First-principles data

We ran HSE06@PBE on ordered Hf0.8Zr0.2Se2 (#12) and found that its calculated direct band gap is 1.321 eV.
When a freestanding sheet of WSeTe (#186) (1 layer) is calculated with rVV10, the calculated direct band gap is 1.307 eV.
We ran DFT-PBEsol on the GaVS4(110) surface (#63) (11.3 Å film) and found that its calculated direct band gap is 0.721 eV.
We ran DFT-r2SCAN on the GaAl4As3Sb2(11-20) surface (#160) (8.3 Å film) and found that its calculated direct band gap is 1.521 eV.
When a freestanding sheet of BiSbSeTe2 (#160) (1 layer) is calculated with HSE06@PBE, the calculated direct band gap is 1.444 eV.
We ran DFT-PBEsol on the Ga2AlSbAs2(11-20) surface (#156) (4.1 Å film) and found that its calculated direct band gap is 1.623 eV.
We ran DFT-r2SCAN on the GaAl2As3(100) surface (#44) (10.2 Å film) and found that its calculated direct band gap is 1.548 eV.
We ran PBE0@PBE on the vacancy-ordered double perovskite rubidium hexabromostannate(111) surface (12.3 Å film) and found that its calculated direct band gap is 3.328 eV.
We ran PBE+D3 on the (100) surface plane of lautite (CuAsS) (5.6 Å film) and found that its calculated direct band gap is 0.391 eV.
We ran PBE0@PBE on the magnesium sulfide(10-10) surface (#186) (6.9 Å film) and found that its calculated direct band gap is 4.850 eV.
We ran DFT-PBEsol on a (100) surface slab of hafnium oxide (about 8 Å thick) and found that its calculated direct band gap is 4.036 eV.
When the GaNO4(100) surface (#82) (9.1 Å film) is calculated with DFT-PBE, the calculated direct band gap is 3.310 eV.
When Ge2SiN4 (#11) is calculated with HSE06@PBE, the calculated direct band gap is 4.318 eV.
When the Mg2ZnO3(001) surface (#71) (18.2 Å film) is calculated with DFT (LDA), the calculated direct band gap is 1.284 eV.
When BiSbTe3 (#8) is calculated with r2SCAN+D4, the calculated direct band gap is 0.265 eV.
We ran HSE06@PBE on a freestanding sheet of PbSnO2 (#129) (5 layers) and found that its calculated direct band gap is 2.249 eV.
We ran PBE0@PBE on a sheet of rhombohedral Bi2Se3 (R-3m) (2 layers) and found that its calculated direct band gap is 1.382 eV. When Bi2Se3 (tetradymite-type, 6 quintuple layers, R-3m) is measured, the optical gap is 0.5 eV (few layers, film, 6 layers, optical absorption).
We ran WC on Tl3Br2I (#187) and found that its calculated direct band gap is 1.589 eV.
We ran DFT (LDA) on the Pb3S2Se(010) surface (#71) (9.0 Å film) and found that its calculated direct band gap is 0.719 eV.
We ran GLLB-SC on tetragonal silver indium sulfide and found that its calculated direct band gap is 1.347 eV. Measurements on AgInS2 (I-42d) find a band gap of 1.87 eV (chalcopyrite, 300 K).
We ran r2SCAN+D3(BJ) on a sheet of In2S3 (R-3m) (1 layer) and found that its calculated direct band gap is 1.629 eV. In the lab, bulk In2S3 (β, I41/amd) shows a smallest direct gap of 2.0 eV (300 K, optical).
When the zinc blende aluminum arsenide(110) surface (12.2 Å film) is calculated with PBE0@PBE, the calculated direct band gap is 2.922 eV. As measured, bulk AlAs (F-43m) has a smallest direct gap of 3.02 eV (298 K, at zone centre).
We ran DFT-PBEsol on the α-zinc chloride(110) surface (9.7 Å film) and found that its calculated direct band gap is 3.732 eV.
We ran HSE06@PBE on a freestanding sheet of W3S5Te (#8) (2 layers) and found that its calculated direct band gap is 1.632 eV.